Computed values

## SnTeO$_4$ (space group Cmmm, orthorhombic)
MACE-MPA-0+D3(BJ) (machine-learned potential) results
shear modulus (Hill average): 57.45 GPa
Young's modulus (Hill average): 155.3 GPa
Poisson's ratio (Hill average): 0.352
longitudinal speed of sound in a polycrystal: 6.296 km/s
transverse speed of sound in a polycrystal: 3.011 km/s
elastic Debye temperature: 422.8 K

## Ta$_3$Al$_4$C$_6$ (space group R-3m, rhombohedral)
PET-OMAD-S (machine-learned potential) results
shear modulus (Hill average): 137.3 GPa
Young's modulus (Hill average): 341.2 GPa
elastic constant C11: 408.6 GPa
elastic constant C12: 159.9 GPa
elastic constant C13: 113.4 GPa
elastic constant C33: 398.2 GPa

## Ca$_5$OTe$_4$ (space group I4/mmm, tetragonal)
SevenNet-l3i5 (machine-learned potential) results
shear modulus (Hill average): 18.49 GPa
Young's modulus (Hill average): 47.00 GPa
elastic constant C11: 60.56 GPa
elastic constant C12: 28.61 GPa
elastic constant C13: 16.23 GPa
elastic constant C33: 64.55 GPa

## TaVN2 (space group P-6)
PET-OMat-S (machine-learned potential) results
shear modulus (Hill average): 151.1 GPa
Young's modulus (Hill average): 386.1 GPa
elastic constant C11: 471.2 GPa
elastic constant C12: 223.2 GPa
elastic constant C13: 153.2 GPa
elastic constant C33: 601.9 GPa

## Sn$_5$GeC$_4$ (space group Imm2, orthorhombic)
PET-MAD-S 1.6 (machine-learned potential) results
shear modulus (Hill average): 63.80 GPa
Young's modulus (Hill average): 159.5 GPa
Poisson's ratio (Hill average): 0.250
Vickers hardness (empirical estimate): 9.634 GPa
longitudinal speed of sound in a polycrystal: 5.370 km/s
transverse speed of sound in a polycrystal: 3.101 km/s

## Sc$_2$YN$_3$ (space group P2$_1$/m, monoclinic)
SevenNet-l3i5 (machine-learned potential) results
shear modulus (Hill average): 120.9 GPa
Young's modulus (Hill average): 295.8 GPa
highest zone-centre vibration of the computed cell: 614.3 cm⁻¹
energy relative to the P2/m order: -18.62 meV/atom
Poisson's ratio (Hill average): 0.223
longitudinal speed of sound in a polycrystal: 8.385 km/s

## SnMo$_2$HfS$_8$ (space group C2/m, monoclinic)
PET-OMAD-S (machine-learned potential) results
shear modulus (Hill average): 23.58 GPa
Young's modulus (Hill average): 58.56 GPa

## CuAu-ordered InGaSb2 (space group P-4m2)
PBEsol results
shear modulus (Hill average): 23.22 GPa
Young's modulus (Hill average): 59.72 GPa
elastic constant C11: 79.33 GPa
elastic constant C12: 24.27 GPa
elastic constant C13: 35.73 GPa
elastic constant C33: 68.80 GPa

## sulfur (space group P3$_2$21, trigonal)
r2SCAN results
shear modulus (Hill average): 6.49 GPa
Young's modulus (Hill average): 16.51 GPa
elastic constant C11: 8.13 GPa
elastic constant C12: 3.21 GPa
elastic constant C13: 5.67 GPa
experimental value: S (Fddd): Young's modulus 19.5 GPa; S (amorphous, glassy): shear modulus 2.1 GPa (273 K)

## rocksalt indium nitride
r2SCAN results
shear modulus (Hill average): 111.0 GPa
Young's modulus (Hill average): 278.5 GPa
elastic constant C11: 298.9 GPa
elastic constant C12: 134.3 GPa
elastic constant C44: 135.6 GPa

## AlCsSe$_2$ (space group Fd-3m, cubic)
MACE-MPA-0 (machine-learned potential) results
shear modulus (Hill average): 3.90 GPa
Young's modulus (Hill average): 11.17 GPa
elastic constant C11: 28.39 GPa
elastic constant C12: 27.90 GPa
elastic constant C44: 11.84 GPa
Poisson's ratio (Hill average): 0.434

## orthorhombic germanium telluride
rVV10 results
shear modulus (Hill average): 22.32 GPa
Young's modulus (Hill average): 52.71 GPa
Poisson's ratio (Hill average): 0.181
experimental value: GeTe (R3m): shear modulus 20 GPa (resonant ultrasound spectroscopy at room temperature), Young's modulus 50.9 GPa (resonant ultrasound spectroscopy at room temperature); GeTe (rhombohedral, R3m): Poisson's ratio 0.25 (ceramic, 300 K, derived from ultrasonic sound velocities)

## Ga$_2$Ni$_2$LuC (space group I4/mmm, tetragonal)
SevenNet-0 (machine-learned potential) results
shear modulus (Hill average): 42.10 GPa
Young's modulus (Hill average): 114.2 GPa
elastic constant C11: 171.4 GPa
elastic constant C12: 138.7 GPa
elastic constant C13: 90.22 GPa
elastic constant C33: 212.0 GPa

## LaSi$_2$NbO$_8$ (space group I-4m2, tetragonal)
PBE results
shear modulus (Hill average): 61.78 GPa
Young's modulus (Hill average): 165.1 GPa
elastic constant C11: 298.6 GPa
elastic constant C12: 46.59 GPa
elastic constant C13: 114.8 GPa

## Zr$_4$HfN$_5$ (space group R-3m, rhombohedral)
PET-OMat-S (machine-learned potential) results
shear modulus (Hill average): 130.3 GPa
Young's modulus (Hill average): 330.7 GPa
elastic constant C11: 403.4 GPa
elastic constant C12: 143.3 GPa
elastic constant C13: 170.8 GPa
elastic constant C33: 371.8 GPa

## CsCl-type AlIr
r²SCAN+rVV10 results
shear modulus (Hill average): 113.0 GPa
Young's modulus (Hill average): 295.8 GPa
elastic constant C11: 360.6 GPa
elastic constant C12: 206.8 GPa
elastic constant C44: 146.2 GPa

## RuCoSi4 (space group R-3m)
PET-OMat-S (machine-learned potential) results
shear modulus (Hill average): 44.68 GPa
Young's modulus (Hill average): 122.5 GPa
elastic constant C11: 202.6 GPa
elastic constant C12: 118.4 GPa
elastic constant C13: 143.7 GPa
elastic constant C33: 221.6 GPa

## TaCoAl2 (space group I4/mmm)
PET-OMat-S (machine-learned potential) results
remark: not the ground state
shear modulus (Hill average): 36.00 GPa
Young's modulus (Hill average): 99.41 GPa
elastic constant C11: 167.6 GPa
elastic constant C12: 148.4 GPa
elastic constant C13: 114.2 GPa
elastic constant C33: 167.2 GPa

## PbGe3 (space group P3m1)
SevenNet-l3i5 (machine-learned potential) results
shear modulus (Hill average): 13.64 GPa
Young's modulus (Hill average): 37.52 GPa
elastic constant C11: 65.60 GPa
elastic constant C12: 38.20 GPa
elastic constant C13: 41.68 GPa
elastic constant C33: 80.71 GPa

## Co8Ge5Si3 (space group R3)
SevenNet-0 (machine-learned potential) results
shear modulus (Hill average): 60.16 GPa
Young's modulus (Hill average): 161.0 GPa
elastic constant C11: 252.8 GPa
elastic constant C12: 124.7 GPa
elastic constant C13: 122.3 GPa
elastic constant C33: 249.1 GPa

## wurtzite gallium phosphide (space group P6$_3$mc, hexagonal)
GFN1-xTB (tight binding) results
shear modulus (Hill average): 38.92 GPa
Young's modulus (Hill average): 98.31 GPa
elastic constant C11: 125.7 GPa
elastic constant C12: 46.41 GPa
elastic constant C13: 32.81 GPa
elastic constant C33: 146.5 GPa
experimental value: GaP (F-43m): shear modulus 56 GPa (polycrystal, 298 K), Young's modulus 140 GPa

## chalcopyrite zinc germanium arsenide
SevenNet-0 (machine-learned potential) results
shear modulus (Hill average): 17.26 GPa
Young's modulus (Hill average): 47.08 GPa
elastic constant C11: 74.20 GPa
elastic constant C12: 51.67 GPa
elastic constant C13: 48.59 GPa
elastic constant C33: 74.37 GPa

## Ni$_3$Fe$_3$O$_8$ (space group Imm2, orthorhombic)
MACE-MPA-0 (machine-learned potential) results
shear modulus (Hill average): 64.72 GPa
Young's modulus (Hill average): 170.3 GPa
Poisson's ratio (Hill average): 0.316
longitudinal speed of sound in a polycrystal: 6.871 km/s
transverse speed of sound in a polycrystal: 3.563 km/s
elastic Debye temperature: 534.3 K

## Cu$_2$Co (space group C2/m, monoclinic)
EAM (force field) results
shear modulus (Hill average): 57.87 GPa
Young's modulus (Hill average): 150.7 GPa